First-principles data

## MgRh5 (space group R32), 6 GPa
HSE results
V/N: 13.5 A^3/atom

## HfReSe2Te2 (space group P-6m2)
r2SCAN+rVV10 results
V/N: 25.3 A^3/atom

## InTe (space group Fm-3m)
GGA-PBEsol results
V/N: 29.0 A^3/atom
lab value: volume 29.22 Å³/atom (diffraction)

## VNbC (space group R3m)
HSE results
V/N: 12.4 A^3/atom

## Na3Sr2CaAsSb2 (space group Amm2)
PET-OMat-S (machine-learned potential) results
V/N: 29.9 A^3/atom

## InPSSe3 (space group P1)
GGA-PBEsol results
V/N: 26.4 A^3/atom

## Sn3PtO8 (space group Immm)
GGA-PBEsol results
V/N: 11.9 A^3/atom

## Ni4AuAl3 (space group P4/mmm)
PET-OMat-S (machine-learned potential) results
V/N: 12.6 A^3/atom

## cubic perovskite rubidium magnesium trichloride, ε_biax = +0.5% in the (110) plane
WC results
V/N: 25.4 A^3/atom
lab value: unstrained RbMgCl3 (P63/mmc): volume 25.54 Å³/atom (diffraction)

## Mg2Y6Ga3Si (space group I4mm)
HSE results
V/N: 23.9 A^3/atom

## Ga5Al3P8 (space group P3m1)
r²SCAN results
V/N: 20.4 A^3/atom

## Ga2Te2Se (space group Cm)
r2SCAN+D3(BJ) results
V/N: 29.8 A^3/atom

## H5NCl2 (space group Imm2)
PET-MAD-S 1.6+D3(BJ) (machine-learned potential) results
V/N: 13.7 A^3/atom

## Ba2SrO3 (space group Cmcm), 4.5 GPa
HSE results
V/N: 18.3 A^3/atom

## IrCuAl2 (space group Fm-3m)
SCAN results
V/N: 13.0 A^3/atom

## Si3GeO8 (space group C2)
PET-OMAD-S (machine-learned potential) results
V/N: 14.7 A^3/atom

## Mg2AuGa3 (space group Pmm2)
PET-OMat-S (machine-learned potential) results
remark: doubtful: it relaxed to a cell whose proportions differ from the given one's by over 8%
V/N: 18.7 A^3/atom

## boron monoarsenide (BAs) (space group P63/mmc)
PET-OMat-S (machine-learned potential) results
V/N: 12.7 A^3/atom
lab value: BAs (F-43m): volume 13.63 Å³/atom (diffraction)

## Ba3SeTe2 (space group Immm)
PET-OMat-S (machine-learned potential) results
V/N: 42.1 A^3/atom

## Cu2P (space group Fm-3m)
r2SCAN-L results
V/N: 13.7 A^3/atom

## Zn4S3Te (space group Amm2)
OFR2 results
V/N: 21.3 A^3/atom

## Bi2ScO4F (space group C2/m)
r²SCAN results
V/N: 13.7 A^3/atom

## HfSiC2 (space group P63mc), 10 GPa
WC results
V/N: 12.4 A^3/atom

## Ti2TaSn (space group P4/mmm)
r2SCAN+rVV10 results
V/N: 18.0 A^3/atom

## MoMnAl (space group I4mm)
LAK results
V/N: 13.8 A^3/atom

## IrAl3 (space group P2/c)
GGA-PBEsol results
V/N: 14.4 A^3/atom

## Lu2YAlO6 (space group R-3)
GGA-PBEsol results
V/N: 12.2 A^3/atom

## wurtzite cadmium(II) telluride (space group P63mc), ε_biax = +3% in the (11-20) plane
r2SCANh+SOC results
V/N: 36.2 A^3/atom
lab value: unstrained CdTe (F-43m): volume 34.01 Å³/atom (diffraction)

## WZnAl2 (space group I-4m2), ε_biax = -1% in the (001) plane
HSE results
V/N: 14.4 A^3/atom

## Hf2SnBiSb2 (space group Cm)
r²SCAN results
V/N: 24.5 A^3/atom

## Y3Lu3WO12 (space group R3)
r²SCAN results
V/N: 13.1 A^3/atom

## IrPt2 (space group P-3m1)
LAK results
V/N: 15.5 A^3/atom